| compound | space group | case | method | remark | result | experiment |
|---|---|---|---|---|---|---|
| tetragonal Ag$_8$Al$_7$RhTe$_{16}$ | I-4 | - | HSEsol | - | net moment 0.06 μB/atom | - |
| YNiSb | F-43m | (100) surface, no spin | DFT-r2SCAN | - | surface energy 1.29 J/m2 | - |
| wurtz-stannite Ag$_2$CdSiS$_4$(010) surface | - | - | r2SCAN+rVV10 | - | semilocal electron affinity 4.15 eV; semilocal ionisation energy 5.65 eV | - |
| monoclinic KBa$_7$Sr$_8$O$_{16}$(111) surface | C2/m | - | DFT-r2SCAN | - | surface energy 0.48 J/m2 | - |
| tetragonal Sr$_2$Bi | I4/mmm | - | DFT-r2SCAN | - | energy of formation -0.94 eV/atom | - |
| orthorhombic LuAcO$_3$ | Pnma | - | DFT-r2SCAN | - | energy of formation -3.77 eV/atom | - |
| orthorhombic RaAlF$_5$ | P2$_1$2$_1$2$_1$ | - | DFT-r2SCAN | - | net moment 0.00 μB/atom | - |
| monoclinic Bi$_{11}$CrF$_{36}$ | C2 | - | r2SCAN0 | the magnetic order is undecided | net moment 0.06 μB/atom | - |
| triclinic Cu$_7$FeSn$_4$Se$_4$S$_8$ | P1 | - | DFT-r2SCAN | - | volume 21.4 Å³/atom | - |
| cubic ScSb(211) surface | Pm-3m | - | r2SCAN+rVV10 | perhaps lowered by a distortion | surface energy 0.52 J/m2 | - |
| triclinic ordered Hf$_{0.75}$Ti$_{0.25}$O$_2$ | P-1 | - | DD-r2SCANH with spin-orbit coupling | - | excess of the least direct gap over the band gap by DD-r2SCANH 0.06 eV | - |
| Mg7CdZn24O32 | P1 | - | r2SCANh | - | calculated band gap with spin-orbit coupling 2.59 eV; density 5.17 g/cm³; energy above competing phases 29 meV/atom | - |
| cubic Ni$_2$GaO$_4$ | Fd-3m | temperature: 1600 | PET-OMat | - | difference between the largest and the smallest expansion along the cell's axes, from 300 K to 1600 K, in dynamics under a universal potential 0.0 10⁻⁶/K | - |
| orthorhombic NaInSn$_2$ | P2$_1$2$_1$2$_1$ | - | DFT-r2SCAN | - | net moment 0.00 μB/atom | - |
| Nb$_2$InC MAX phase | - | - | DFT-r2SCAN | - | net moment 0.00 μB/atom | - |
| Ca5Ga6O14 | Cmc21 | interstitial Na | the study of a defect (r2SCAN, against HSE06's band edges) | - | defect's formation energy in mid-gap, under the growth that favours it -0.16 eV; interstitial's formation energy in mid-gap, from its element -1.13 eV | - |
| trigonal Ba$_3$CaSn$_2$O$_6$ | P-3m1 | - | DFT-r2SCAN | - | net moment 0.00 μB/atom | - |
| orthorhombic HfCu$_5$Al$_7$ | Imm2 | - | DFT-r2SCAN | - | energy of formation -0.31 eV/atom | - |
| monoclinic Y$_8$C$_3$O$_2$ | C2/m | - | DFT-r2SCAN | - | density 5.03 g/cm³; energy above competing phases 34 meV/atom; cohesive energy 6.00 eV/atom; states at Fermi level 0.48 per eV per atom | - |
| rhombohedral Sc$_7$In$_{24}$GaS$_{48}$ | R3 | - | r2SCANh | - | volume 21.8 Å³/atom | - |
| rhombohedral Ba$_3$W$_2$O$_9$ | R-3c | - | DFT-HSE06 | - | calculated least direct gap 5.06 eV | - |
| orthorhombic MgRuGa$_2$ | Cmcm | - | DFT-r2SCAN | - | energy of formation -0.30 eV/atom | - |
| KHgSb | P63/mmc | (11-24) surface | DFT-r2SCAN | - | surface energy 0.30 J/m2 | - |
| rhombohedral MgTiN$_2$(10-14) surface | R-3m | - | the study of adsorption in HSE06+D4 (starting from r2SCAN+rVV10's structures) | - | adsorption energy of CO by HSE06+D4 -0.47 eV | - |
| In2VO5 | Pnma | - | DFT-r2SCAN | - | volume 11.7 Å³/atom | volume 11.62 Å³/atom (diffraction) |
| Hf4N5 | I4/m | - | DFT-r2SCAN | - | elongation of the equilibrium shape 1.01; flatness of the equilibrium shape 1; share of the equilibrium shape on its main form of face 61 %; mean surface energy of the equilibrium shape 1.429 J/m²; formation energy of a 5 nm particle -1.693 eV per atom; sphericity of the equilibrium shape 0.83 | - |
| Rb2CaH4 | I4/mmm | - | an optimally tuned hybrid with spin-orbit coupling | - | calculated band gap 6.24 eV | - |
| tetragonal ThW$_2$Si$_2$C(001) surface | P4/mmm | slab: large | DFT-r2SCAN | - | adsorption energy of H by r2SCAN -0.41 eV | - |
| tetragonal AgIn$_2$AsS$_2$ | I-4m2 | neutral In vacancy, In-rich | r2SCAN+rVV10 | - | defect formation energy 3.43 eV | - |
| triclinic Cd$_8$Sn$_4$Ge$_4$BiP$_{15}$ | P1 | - | r2SCANh | - | net moment 0.00 μB/atom | - |
| Ruddlesden–Popper Sr$_3$Ti$_2$O$_7$ | - | - | DFT-HSE06 | - | net moment 0.00 μB/atom | - |
| orthorhombic SrMg$_5$Ge$_2$(121) surface | Immm | - | DFT-r2SCAN | - | work function 3.64 eV | - |